Computed values

At the DFT (PBEsol) level, HfNiGeSi in Pmn2_1, No. 31 (+2.4% equibiaxial strain in (010)) shows a maximum distance from Ni to its first-shell neighbors of 2.446 angstrom and a (010) out-of-plane strain of -2.457 %.

At the DFT (PBEsol) level, In2Al3BN6 in Cm (on the lattice of Ga2Al3BN6) shows an average electron effective mass of 0.33 m₀.

At the DFT (PBE) level, ZrCu in Pm-3m shows an atomic volume of 17.4 A^3/atom.

At the WC level, Ca2TiSnO6 in P4/mmm, No. 123 (at 12 GPa) shows a calculated band gap E_g of 2.00 eV.

According to DFT-LDA, PbSnAs2 in R3m, No. 160 has an atomic volume of 32.3 A^3/atom.

According to DFT (PBEsol), Ni in I4/mmm has an atomic volume of 10.5 A^3/atom. As measured, Ni (Fm-3m) has a volume of 10.94 Å³/atom (293 K, diffraction).

At the DFT-LDA level, Zn5Ge in R32 (remark: doubtful: it includes the strain energy of another functional's geometry) shows an E_form of 0.16 eV/atom.

At the DFT (PBE) level, Zn2CdGa2GeO8 in Cm, No. 8 (-0.5% uniaxial strain parallel to [010]) shows an average electron effective mass of 0.16 m₀.

At the r2SCAN+rVV10 level, h-BN in P63/mmc (at 1.5 GPa) (remark: doubtful) shows a hole effective mass m_h* harmonically averaged over directions of 0.952 m₀.

At the DFT (PBEsol) level, TiNbAl6 in C2/m shows an atomic volume of 15.6 A^3/atom.

At the DFT (PBE) level, ordered W0.5Mo0.5O3 in P4cc, No. 103 (-0.5% equibiaxial strain in (001)) (remark: doubtful: the result may have an error that comes from the set-up or the analysis) shows an average electron effective mass of 0.24 m₀.

At the SevenNet-0 (machine-learned potential) level, CuInAl in F-43m shows a lowest optical-branch frequency at the BZ center (negative for an imaginary mode) of 157.5 cm⁻¹.

At the DFT (PBEsol) level, tetragonal germanium dioxide shows a lowest optical-branch frequency at the BZ center (negative for an imaginary mode) of 150.7 cm⁻¹, an orientationally averaged electronic relative permittivity ε_r,∞ of 4.404 and a n_avg (long-wavelength limit, mean over directions) of 2.099. When it is measured, the electronic permittivity is 4.1 (in the basal plane) and the refractive index is 2.016 (crystalline, 6-coordinated Ge, at 589 nm, mean over crystal directions if anisotropic).

According to r2SCAN meta-GGA, Pb2HfTiO6 in R3m has a calculated minimum direct band gap of 3.108 eV.

According to PET-OMat-S (machine-learned potential), Mg2ZnO3 in P-3m1, No. 164 (-2% equibiaxial strain in (0001)) has an atomic volume of 9.5 A^3/atom.

At the WC level, Hf2TiMoC4 in C2/m, No. 12 (-1% uniaxial strain parallel to [010]) shows a D(E) averaged from about 0.2 eV below to about 0.2 eV above E_F of 0.351 states/eV per atom.

At the GFN1-xTB (tight binding) level, SnSi3 in R-3m shows a compression modulus of 82 GPa.

According to PBE+U, NaCuNiO2 in Pnma has a length of lattice vector a of 6.168 angstrom, a lattice parameter b of 3.027 angstrom and a c-axis length of 13.50 angstrom.

According to r2SCAN meta-GGA, Ni6GaSn in P-6m2, No. 187 (remark: doubtful: it includes the strain energy of another functional's geometry) has an E_form of -0.18 eV/atom.

According to DFT-LDA, titanium disulfide in P-3m1, No. 164 (+1.5% equibiaxial strain in (0001)) (remark: without LO-TO splitting) has a highest optical phonon frequency at Γ of 373 cm⁻¹.

At the DFT (PBE) level, WC-type tantalum nitride (+2.4% (0001) biaxial strain, out-of-plane dimension fixed) shows a lowest optical-branch frequency at the BZ center (negative for an imaginary mode) of 475.6 cm⁻¹.

According to DFT-LDA, a two-dimensional crystal of manganese selenide (in the unit cell of FeSe) (remark: doubtful) has a D(E) averaged from about 0.2 eV below to about 0.2 eV above E_F of 0.589 states/eV per atom and a near-E_F spin polarization of -5.07 %.

According to HSE06 hybrid DFT, YScBN3 in P3m1, No. 156 has a calculated band gap E_g of 1.15 eV.

At the DFT (PBEsol) level, Ta2AlN3 in Immm, No. 71 (at 8 GPa) shows a length of lattice vector a of 2.892 angstrom, a lattice parameter b of 4.210 angstrom, a c-axis length of 9.456 angstrom, a density of 12.43 g/cm3, an average nearest-neighbor distance of 2.049 angstrom and an average distance from the Ta site to its 6 nearest neighbors of 2.192 angstrom.